When CdTe (F-43m) is measured, the volume is 34.01 Å³/atom (diffraction).
Task: estimate the r2SCAN+rVV10 result for CdTe.
Answer: V/N 35 Å³ per atom

Task: estimate the r²SCAN result for CaMgPd (Pnma).
Answer: density ρ 4.23 g/cm3, formation energy ΔEcp relative to the most competing phases -22 meV per atom, atomisation energy per atom 3.23 eV per atom and DOS(EF) 0.40 per eV per atom

Q: What does r²SCAN give for Cs₂SiO₂(OH)₂ (P1̄)?
A: The bulk modulus is 24 GPa.

Q: What does G0W0 with spin-orbit coupling give for BaLaF₅ (C2/c)?
A: The calculated band gap Eg is 11.4 eV.

Q: What does HSE06 give for Mg₂CoCr₃S₈ (R3̄m)?
A: The calculated band gap Eg is 2.0 eV.

Task: estimate the DD-RSH-CAM with spin-orbit coupling result for anti-Ruddlesden-Popper Ca₄Sb₂O.
Answer: calculated excess of the smallest direct bandgap over the fundamental bandgap at the DD-RSH-CAM level 0.31 eV

Task: estimate the r2SCAN+DMFT at 600 K with U = 8.5 eV, J = 0.93 eV and a fixed double counting, paramagnetic result for Tc₃P (I4̄2m) (u: 8.5, j: 0.93, double counting: fixed, bands: r2scan, kelvin: 600).
Answer: DMFT bandgap Eg in the PM phase 0.0 eV, DFT+DMFT mass enhancement factor 1.37, coefficient of the T-linear electronic heat capacity per formula unit in DMFT 7.5 mJ/(mol K²), maximum persistent local magnetic moment along one axis in the paramagnetic state (DMFT) 0.18 μ_B and highest DMFT-calculated instantaneous local moment along the quantization axis 1.93 μ_B

Task: estimate the r²SCAN result for LiSrRhF₆ (P312).
Answer: shear modulus of elasticity 24 GPa and Young's modulus (Y) 63 GPa